DFT results

B1 PY by r2SCAN -> magnetic moment 0.00 Bohr magnetons per atom
orthorhombic LuSSe2 (space group Cmcm, #63) by r2SCAN, from the optical spectrum -> Drude plasma frequency 7.42 eV
trigonal AlGaHfS5 (space group P-3m1, #164) by r2SCAN+rVV10 -> magnetic moment 0.00 Bohr magnetons per atom
Cd2P2Se6 (space group R-3) by a fit to the RPA's screening (on r2SCAN's bands) -> screening parameter μ 1.23 Å⁻¹
CsLiMoO4 (space group F-43m) by HSE06 -> computed lowest direct bandgap 6.14 eV [measured: optical gap = 4.2 eV (single crystal, optical absorption edge)]
monoclinic C2O2Tl (space group C2/m, #12) by r2SCAN -> magnetic moment 0.00 Bohr magnetons per atom
tetragonal NaRbSe (space group P4/nmm, #129) by HSE06 -> computed energy band gap 2.97 eV
Ca2BiH2 (space group I4/mmm) by r2SCAN -> cell volume per atom 19.6 Å3/atom
hexagonal Mg5Sr (space group P6/mmm, #191) by r2SCAN -> highest Γ-point phonon frequency without LO–TO splitting 282 1/cm, lowest optical phonon frequency 75 1/cm, frequency of Sr vibrating in phase with its periodic images 88 1/cm
trigonal CdCl6O4Tb4 (space group P-3m1, #164), temperature: 300 by Boltzmann equation in r2SCAN+rVV10 -> average lattice thermal conductivity at 300 K from the Boltzmann transport equation with r2SCAN 8.54 W/m·K, κ_lat along the lowest-conductivity axis (T = 300 K, BTE, r²SCAN) 0.62 W/m·K, κ_L,max/κ_L,min at 300 K (r2SCAN, BTE) 20.20, mean relative phonon linewidth at 300 K (BTE, r2SCAN) 1.7 %, fraction of the phonon thermal conductivity carried by interband tunneling at 300 K (r2SCAN BTE) 1 %
ZrTiNi (space group Imma) by r2SCAN -> crystal density 6.66 g/cm³, E_hull (compound itself excluded from the hull) 57 meV atom⁻¹, cohesive energy E_c 5.27 eV atom⁻¹, total DOS at the Fermi energy 0.97 per eV per atom
K3Cd4As4 (space group I4/mmm) by r2SCAN -> RMS Fermi velocity v_F,rms 3.22 10⁵ m/s, intermediate-to-minimum plasma frequency ratio 3.4
trigonal Bi2S2Se (space group P3m1, #156) by r2SCAN -> cell volume per atom 28.6 Å3/atom
orthorhombic FO6P2Y (space group I212121, #24) by LDA -> computed lowest direct bandgap 5.43 eV
Ba2P2O7 (space group P-62m) by r2SCAN -> crystal density 4.13 g/cm³, cohesive energy E_c 5.77 eV atom⁻¹ [measured: Ba2P2O7 (phase not stated): density = 3.9 g/cm³ (293 K)]
orthorhombic C4KN3 (space group Pmmn, #59) by r2SCAN -> E_form 0.12 eV atom⁻¹
orthorhombic BaCl2O4 (space group Imm2, #44) by r2SCAN -> magnetic moment 0.00 Bohr magnetons per atom
triclinic Al2Be3F14Na2 (space group P-1, #2) by r2SCAN+rVV10 -> cell volume per atom 13.1 Å3/atom
cubic Cl12SrTa2 (space group Pa-3, #205) by r2SCAN+rVV10 -> pressure coefficient of the mean refractive index 43.97 10⁻³ per GPa, highest photoelastic stress coefficient 18.18 per TPa, highest AO figure of merit for longitudinal acoustic waves 51 10⁻¹⁵ s³/kg, largest Brillouin scattering figure of merit n⁷p²/ρv 700.1 10⁻⁹ m² s/kg
1T-S2Sn by HSE06+D3 -> computed lowest direct bandgap 2.84 eV, computed E_g^SOC 2.19 eV, crystal density 4.65 g/cm³, E_hull (compound itself excluded from the hull) -82 meV atom⁻¹ [measured: smallest direct gap = 2.88 eV (optical measurement), band gap = 2.2 eV (298 K, direct), density = 4.5 g/cm³ (hexagonal)]
tetragonal Au2Ra3 (space group P4/mbm, #127) by r2SCAN -> magnetic moment 0.00 Bohr magnetons per atom
orthorhombic ClInTe (space group Pmmn, #59) by PBE -> crystal density 4.54 g/cm³, E_hull (compound itself excluded from the hull) 126 meV atom⁻¹, cohesive energy E_c 2.64 eV atom⁻¹
monoclinic MgNa2S4Sn (space group P2/m, #10) by G0W0@r2SCAN (with r2SCAN's spin-orbit coupling added) -> computed direct QP gap (G₀W₀+SOC) 2.42 eV, computed difference between the direct and fundamental band gaps (G0W0+SOC) 0.18 eV
tetragonal CdCsCuTe2 (space group I-4m2, #119) by r2SCAN -> E_form -0.66 eV atom⁻¹